First-principles data

Hf$_2$O(SO$_4$)$_3$ in R$\bar{3}$c, No. 167 / HSE / computed band gap 6.87 eV
Li$_2$AuPO$_4$ in Pmn2$_1$, No. 31 / HSE / computed band gap 3.68 eV
HgGa$_2$SiSb$_4$ in I$\bar{4}$2m, No. 121 / r²SCAN / computed band gap 0.00 eV
BeRuNOF$_5$ in P$\bar{1}$, No. 2 / HSE / computed band gap 4.30 eV
RaAu in Cmcm, No. 63 / r²SCAN / computed band gap 0.00 eV
La$_2$TiO$_5$ in Pnma, No. 62 / HSE / computed band gap 5.20 eV
BiTaTeO$_6$ in Pna2$_1$, No. 33 / HSE / computed band gap 4.21 eV
K$_2$Hf$_3$O$_6$(O$_2$) in P2$_1$/m, No. 11 / HSE / computed band gap 4.96 eV
ReOs$_2$GaGe$_4$ in Pnn2, No. 34 / r²SCAN / computed band gap 0.85 eV
SnGe$_2$Te$_3$ in Cm, No. 8 / r2SCAN+rVV10 / computed band gap 0.49 eV
CaY$_4$ReIr$_2$AlH$_{24}$ in R3m, No. 160 / HSE / computed band gap 2.89 eV
Sr$_3$In$_4$Ga$_2$As$_6$ in C2/c, No. 15 / r²SCAN / computed band gap 0.00 eV
dysprosium borate (DyBO$_3$) in Pnma, No. 62 / r²SCAN (remark: 4f levels left out) / computed band gap 5.47 eV
iron vanadate (FeVO$_4$) in I4$_1$md, No. 109 / r2SCAN+U / computed band gap 1.32 eV [experiment: FeVO4 (P-1): optical gap 2.1 eV]
Ba$_4$In$_2$O$_7$ in Cmcm, No. 63 / HSE / computed band gap 2.89 eV
Li$_2$BaSnS$_4$ in I$\bar{4}$2m, No. 121 / r2SCAN+rVV10 / computed band gap 2.89 eV [experiment: band gap 3.07 eV (powder)]